Calculated properties

PBEsol run on YNbO4 in P-4m2, at 12 GPa finished: V/N = 10.6 Å3/atom [experiment: YNbO4 (C2/c) at ambient pressure: volume = 12.22 Å³/atom (diffraction)]
PBEsol run on Al1 Co4 Mn3 in Im-3m, no. 229 (remark: without LO-TO splitting) finished: highest Γ-point phonon frequency = 387 cm-1
r2SCAN+D3(BJ) run on Bi3SbS6 in R-3m finished: calculated lowest direct band-gap energy E_dir = 0.584 eV
r2SCAN run on NiAs-type CrSe (remark: not the ground state) finished: net magnetic moment μ = 2.00 Bohr magnetons per atom